Simulation summary

compound & space group & functional & remark & K/μ & compressional wave velocity [km/s] & shear sound velocity [km/s] & average speed of sound [km/s] & Debye temperature [K] & minimum phonon thermal conductivity [W/mK] & experiment \\
\hline
MgFeRhO$_{4}$ & No. 91 & r²SCAN+U & - & 3.14 & 6.94 & 3.28 & 3.69 & 495 & 1.5 & - \\
V2Fe2Co2GeSi & P-4m2 & r2SCAN & metallic, and in good metals electrons carry most of the heat & 2.20 & 6.83 & 3.63 & 4.06 & 538 & 1.6 & - \\
LaMgAl & No. 74 & r2SCAN & metallic, and in good metals electrons carry most of the heat & 1.49 & 4.84 & 2.88 & 3.19 & 325 & 0.69 & - \\
Zr & No. 166 & r2SCAN & metallic, and in good metals electrons carry most of the heat & 2.63 & 4.66 & 2.34 & 2.62 & 272 & 0.63 & Zr (P63/mmc): longitudinal speed of sound 4.65 km/s (polycrystal, 293 K), mean speed of sound 2.692 km/s (polycrystal, 298 K, Debye average of ultrasonic velocities), Debye temperature 291 K (low-temperature value); Zr (hexagonal, P63/mmc): transverse speed of sound 2250 m/s (298 K) \\